Computed values

Experimentally, YVO4 (I41/amd) has a volume of 13.28 Å³/atom (diffraction). When tetragonal YVO4 (yttrium orthovanadate) in P4/nbm, no. 125 is calculated with SG4, the atomic volume is 12 Å³ per atom.
When rhombohedral In4NP3 in R3m, no. 160 is calculated with HSEsol, the atomic volume is 22 Å³ per atom.
We ran r2SCAN+D3(BJ) on monoclinic Bi2InO4F in C2/m, no. 12 and found that its atomic volume is 14 Å³ per atom.
When trigonal Hf2ZrCN2 in P3m1, no. 156 (+3% uniaxial strain along [11-20]) is calculated with DFT-PBEsol, the atomic volume is 12 Å³ per atom.
We ran PBE0 on Li4SO3H4 in Pm and found that its atomic volume is 10 Å³ per atom.
When trigonal MgPb3Sn2Se6 in P3m1, no. 156 is calculated with DFT-r2SCAN, the atomic volume is 27 Å³ per atom.
We ran DFT-PBEsol on tetragonal Bi2O2Te (bismuth oxytelluride) in I4/mmm, no. 139 and found that its atomic volume is 20 Å³ per atom.
We ran TPSS on MgSn2Te3 in P-3m1 and found that its formation energy per atom is -0.5 eV/atom.
We ran DFT-r2SCAN on orthorhombic MgCd3SeTe3 in Pmm2, no. 25 (-2% uniaxial strain along [010]) and found that its lattice parameter a is 4.459 Å, its b lattice parameter is 4.557 Å, its cell parameter along the c axis is 12.91 Å, its density ρ is 5.212 g/cm³, its mean distance to the closest neighbouring atom is 2.745 Å and its shortest Cd–X distance (X in the first shell) is 2.701 Å.
When rhombohedral ScAlO3 (scandium aluminate) in R3c, no. 161 is calculated with vdW-DF3-opt2, the electron band mass is 2.77 m_e.
When CsKTl2O2 in Cm is calculated with r2SCAN+D3(BJ) (remark: doubtful), the directionally averaged hole effective mass (harmonic mean) is 2.214 m_e.
When RhPdCuAl in F-43m (at 3 GPa) is calculated with DFT-r2SCAN, the density of states N(E) averaged over approximately EF ± 0.2 eV is 0.256 states/eV per atom and the average electron speed at the Fermi level is 6.777 10⁵ m/s.
We ran DFT-HSE06 on rhombohedral Na2CdSnBr6 in R3, no. 146 and found that its calculated lowest direct band-gap energy E_dir is 3.344 eV.
When tetragonal SrRhSn in P4/nmm, no. 129 is calculated with SevenNet-l3i5 (machine-learned potential), the atomic volume is 27 Å³ per atom.
When hexagonal ScZr2Ga6 in P6/mmm, no. 191 is calculated with PET-OMat-S (machine-learned potential) (remark: doubtful: it relaxed to a cell whose proportions differ from the given one's by over 8%), the single-crystal elastic constant C44 is 62.62 GPa, the ν (Hill average) is 0.317, the aggregate compressional wave velocity VP is 4.627 km s⁻¹, the transverse wave speed cT in a polycrystalline solid is 2.397 km s⁻¹ and the θD^el is 305.3 K.
We ran r2SCAN-L on monoclinic CsRb3Pb4Br12 in Pm, no. 6 and found that its electron band mass is 0.68 m_e.
We ran Stillinger-Weber (force field) on monoclinic Cd2HgZnS3Se in Pm, no. 6 and found that its polycrystalline shear modulus in the Voigt-Reuss-Hill approximation is 33.17 GPa, its Young's modulus (Voigt–Reuss–Hill average) is 85.19 GPa, its maximum phonon frequency at Γ (simulation cell) is 420.5 cm^-1, its excess enthalpy over a mechanical mixture of Pm Cd3ZnS3Se and Pm Hg3ZnS3Se is 1.032 meV atom⁻¹, its ν (Hill average) is 0.284 and its aggregate compressional wave velocity VP is 4.399 km s⁻¹.
We ran HISS on tetragonal LiAlO2 (lithium aluminum oxide) in I-42d, no. 122 and found that its calculated energy band gap is 8.2 eV.
We ran DFT-PBEsol on tetragonal NaGaGeSe4 in I-4, no. 82 and found that its single-crystal elastic constant C33 is 22.47 GPa, its single-crystal elastic constant C44 is 11.42 GPa, its maximum phonon frequency at Γ (simulation cell) is 281.1 cm^-1, its ν (Hill average) is 0.326, its aggregate compressional wave velocity VP is 2.707 km s⁻¹ and its transverse wave speed cT in a polycrystalline solid is 1.375 km s⁻¹.
When rhombohedral Pb2Sn2SeTe3 in R3m, no. 160 (-0.5% biaxial strain in the (0001) plane) is calculated with DFT-r2SCAN, the lowest ω_opt(Γ) (< 0 if imaginary) is 16.65 cm^-1.
When orthorhombic Mg3HgS3Te in Pmm2, no. 25 is calculated with DFT-PBEsol (remark: without LO-TO splitting), the highest-frequency Γ mode without LO–TO splitting is 347 cm^-1.
When orthorhombic Cd2Hg3S3Se2 in Imm2, no. 44 (+1.2% biaxial strain in the (001) plane) is calculated with Stillinger-Weber (force field), the atomic volume is 26 Å³ per atom.
We ran rMS-RPBEl on tetragonal Rh2PtAl3 in P4/mmm, no. 123 (on the lattice of Rh2CuAl3) and found that its density of states N(E) averaged over approximately EF ± 0.2 eV is 0.446 states/eV per atom.
We ran LAK on hexagonal Mg3ZnO4 in P-6m2, no. 187 (-0.75% biaxial strain in the (0001) plane) and found that its strain-induced change in total energy is 1.227 meV atom⁻¹ and its ⟨σ∥⟩ (tension positive) is -2.155 GPa.